Computed values

Formula & Symmetry & System & Functional & Result & measured \\
\hline
RhCo$_4$H & I4/m, #87 & - & r²SCAN & enthalpy of formation 0.06 eV/atom & - \\
Hg3MnTe4 & P-43m & - & HSE & computed band-gap energy 0.76 eV & - \\
RbAuBr3 & C2/m & - & r²SCAN & mass density 5.10 g/cm^3; decomposition energy ΔE$_d$ (compound minus competing phases) -9 meV/atom; cohesive energy of the solid 2.61 eV/atom & - \\
1T-ZrSe$_2$ & P$\bar{3}$m1, #164 & - & HSE & computed band-gap energy 0.83 eV & optical gap = 1.2 eV (C6 (CdI2 type), 298 K) \\
cubic double perovskite WZnBa$_2$O$_6$ & - & - & GGA-PBEsol & magnetic moment per atom 0.00 μ_B/atom & - \\
IrV$_3$Zr$_2$ & P6$_3$/mmc, #194 & - & r²SCAN & bulk modulus B$_0$ 185 GPa & - \\
MoMnCl$_5$ & C222$_1$, #20 & - & r2SCAN+U+rVV10 & magnetic moment per atom 0.00 μ_B/atom & - \\
FeZnO$_3$ & P$\bar{1}$, #2 & - & r²SCAN & enthalpy of formation -1.47 eV/atom & - \\
CaRb$_2$SiS$_4$ & I$\bar{4}$2m, #121 & - & HSE & computed band-gap energy 4.32 eV & - \\
Mo3O5 & C2/c & - & r2SCAN+U & mass density 6.25 g/cm^3; decomposition energy ΔE$_d$ (compound minus competing phases) 62 meV/atom & - \\
Y$_2$Si$_2$O$_7$ & Pnma, #62 & - & r²SCAN & magnetic moment per atom 0.00 μ_B/atom & - \\
IrOs$_4$CoW$_2$ & Amm2, #38 & - & r²SCAN & volume 14.0 A^3/atom & - \\
CsNO$_2$ & Amm2, #38 & - & r2SCAN+rVV10 & decomposition energy ΔE$_d$ (compound minus competing phases) 13 meV/atom & - \\
Co$_3$HgO$_6$ & C2/m, #12 & - & r2SCAN+U & largest atomic magnetic moment 1.08 μB; saturation magnetic polarisation J$_s$ 0.00 T; energetic preference for ferromagnetism over the lowest-lying alternative ordering -5 meV per magnetic atom & - \\
Li2CuTiO4 & I-4m2 & - & r²SCAN & volume 8.9 A^3/atom & - \\
RhLaBa & P$\bar{3}$m1, #164 & - & GGA-PBE & enthalpy of formation -0.32 eV/atom & - \\
IrLaSi & P6$_3$/mmc, #194 & - & GGA-PBE & volume 21.9 A^3/atom & IrLaSi (P213): volume = 21.47 Å³/atom (diffraction) \\
Al$_3$Os$_2$ & I4/mmm, #139 & - & r2SCAN+rVV10 & magnetic moment per atom 0.00 μ_B/atom & - \\
Fe(OH)3·H2O & Pc & - & r2SCAN+U+rVV10 & mass density 2.89 g/cm^3 & - \\
SrLuO$_4$B & Pnma, #62 & - & r²SCAN & magnetic moment per atom 0.00 μ_B/atom & - \\
half-Heusler CoVSb & - & - & GGA-PBE & magnetic moment per atom 0.33 μ_B/atom & saturation moment per atom = 0.06 μB (C1_b half-Heusler) \\
MoIr & P4/mmm & - & r²SCAN & elastic shear modulus 194 GPa; tensile modulus 488 GPa & - \\
PdNaH$_3$ & Pm$\bar{3}$m, #221 & - & r²SCAN & enthalpy of formation -0.30 eV/atom & - \\
ReNpUB$_6$ & Pbam, #55 & - & r²SCAN & volume 10.8 A^3/atom & - \\
Al$_2$BaAs$_2$O$_7$ & Cm, #8 & - & r²SCAN & enthalpy of formation -2.49 eV/atom & - \\
InNi$_2$Mg$_2$ & P4/mbm, #127 & - & r²SCAN & magnetic moment per atom 0.00 μ_B/atom & - \\
PbLi$_2$K$_2$O$_4$ & P$\bar{1}$, #2 & - & r²SCAN & volume 15.6 A^3/atom & - \\
Li3VO4 & P-43m & start: r²SCAN & G₀W₀@r2SCAN & min. E$_g$^dir (G0W0, r2SCAN start) 8.44 eV; direct QP gap minus fundamental QP gap (G_0W_0 from r2SCAN) 0.19 eV & Li3VO4 (Pmn21): optical gap = 3.87 eV (single crystal, UV-visible transmission edge) \\
Li$_5$Na$_7$O$_6$ & C2, #5 & - & r²SCAN & volume 11.6 A^3/atom & - \\
FeF$_3$ & P6$_3$22, #182 & - & r2SCAN+U & largest altermagnetic band splitting 0.29 eV; mean altermagnetic spin-splitting energy ⟨ΔE⟩ 0.034 eV; energy gain of the most stable altermagnetic configuration over the lowest non-altermagnetic one 37.2 meV per magnetic atom & - \\
AuAgF$_5$ & P$\bar{1}$, #2 & - & r²SCAN & volume 15.3 A^3/atom & - \\
wurtzite BeO & - & - & AFQMC on cohesion (with the RPA's size correction) & AFQMC atomization energy per atom 6.20 eV/atom; ratio of the correlation contribution to the total cohesive energy 24 % & cohesive energy = 1183.1 kJ/mol (298 K, enthalpy of atomisation at 298.15 K) \\